DFT results

Crystal; Symmetry; Case; Functional; Remark; Result; measured
3R-MoSSe; -; -3% biaxial strain in the (0001) plane; GW (G₀W₀@PBE); -; computed band gap 1.12 eV; MoSSe (P3m1): optical gap 1.68 eV (film, 1 layer, photoluminescence)
wurtzite GaAs; P63mc; -; DFT-LDA; without LO-TO splitting; highest-frequency Γ mode without LO–TO splitting 274 cm-1; GaAs (P63mc): highest zone-centre phonon 267 cm⁻¹ (nanostructure, Raman scattering at room temperature)
GaAl2AsSb2; Imm2; at 1.5 GPa; PET-OMat-S (machine-learned potential); without LO-TO splitting; highest-frequency Γ mode without LO–TO splitting 348 cm-1; -
BaSrZr2O6; Pmm2; -; DFT (PBEsol); -; bulk modulus B0 154 GPa; -
Ge2Sc2Te5; P-3m1; P-3m1 order with 29% unlike pairs; rev-vdW-DF2; -; "unit-cell parameter a 4.169 Å; lattice constant c 17.06 Å; crystallographic density Dx 5.647 g/cc; mean nearest-neighbour (NN) spacing 2.917 Å"; -
Cd4Te3Se; P-43m; +1.5% biaxial strain in the (111) plane; Stillinger-Weber (force field); -; volume 33.0 Å^3/atom; -
Li2NbAsO6; R3; -; SevenNet-l3i5 (machine-learned potential); -; bulk modulus B0 80 GPa; -
CoFe; R-3m; -; DFT (PBEsol); -; "unit-cell parameter a 2.435 Å; lattice constant c 24.08 Å; crystallographic density Dx 9.246 g/cc; mean nearest-neighbour (NN) spacing 2.428 Å"; CoFe (phase not stated): density 8031 kg/m³, or 8.031 g/cm³
In4S3Te3; Cm; -; PBE+D3(BJ); -; volume 26.8 Å^3/atom; -
YErV2O8; I-4; -; MACE-MPA-0+D3(BJ) (machine-learned potential); without LO-TO splitting; highest-frequency Γ mode without LO–TO splitting 809 cm-1; -
Zr2Ti2NbN5; C2/m; -3% biaxial strain in the (001) plane, other dimensions held; DFT-LDA; -; DOS within ~0.2 eV of EF 0.373 states/eV per atom; -
PbBi2ZrO6; R3; R3 order with 20% unlike pairs; mBJ; -; computed band gap 2.71 eV; -
MnGeN2; P3m1; -1% biaxial strain in the (0001) plane; DFT (PBE); not the ground state; (0001) out-of-plane strain 0.428 %; -
6H-silicon carbide; -; +1% biaxial strain in the (0001) plane; Tersoff (force field); -; volume 10.0 Å^3/atom; unstrained SiC (6-layer polytype, P63mc): volume 10.36 Å³/atom (diffraction)
ThTc2Si2; I4/mmm; +1.6% biaxial strain in the (001) plane, other dimensions held; r2SCAN meta-GGA; -; "mean nearest-neighbour (NN) spacing 2.599 Å; shortest Si–X distance (X in the first shell) 2.434 Å; largest Si–ligand distance in the first coordination shell 2.665 Å"; -
HgIn; R-3m; +2.4% biaxial strain in the (0001) plane; DFT (PBEsol); without LO-TO splitting; highest-frequency Γ mode without LO–TO splitting 125 cm-1; -
NbTiN2; P-6; -; DFT (PBEsol); -; volume 10.8 Å^3/atom; -
ZrMo3S8; Pmm2; +1.2% biaxial strain in the (010) plane; PBE+D3(BJ); -; "ΔE vs. the undeformed cell 3.624 meV atom⁻¹; average in-plane stress (σxx + σyy)/2 (tensile > 0) 2.799 GPa"; -
HgCd3S2Se2; P3m1; +2% biaxial strain in the (0001) plane; r2SCAN meta-GGA; -; (0001) out-of-plane strain -1.828 %; -
TaNb2VO10; Pm; -2% uniaxial strain along [010]; HSEsol; -; computed band gap 2.98 eV; -
ZrSiC2; P63mc; -; DFT (PBEsol); doubtful; static relative permittivity 26.3; -
YScGaN3; P3m1; -3% biaxial strain in the (0001) plane; DFT (PBE); -; "unit-cell parameter a 3.170 Å; lattice constant c 7.892 Å; crystallographic density Dx 5.939 g/cc; mean nearest-neighbour (NN) spacing 2.227 Å; shortest Y–X distance (X in the first shell) 2.340 Å; largest Y–ligand distance in the first coordination shell 2.343 Å"; -
GeCSi6; R3; -3% biaxial strain in the (0001) plane; r2SCAN meta-GGA; -; "DOS within ~0.2 eV of EF 0.142 states/eV per atom; average in-plane stress (σxx + σyy)/2 (tensile > 0) -6.316 GPa"; -
HfSiC2; R3m; +0.75% biaxial strain in the (0001) plane; DFT (PBE); -; "ΔE vs. the undeformed cell 1.486 meV atom⁻¹; average in-plane stress (σxx + σyy)/2 (tensile > 0) 2.359 GPa"; -